CH2CoO3 (R-3): calculated and measured properties

Volume
- expt.: 10.97 Å³/atom (295 K, diffraction)
- calculated, r²SCAN+U+rVV10: 10.61 Å³/atom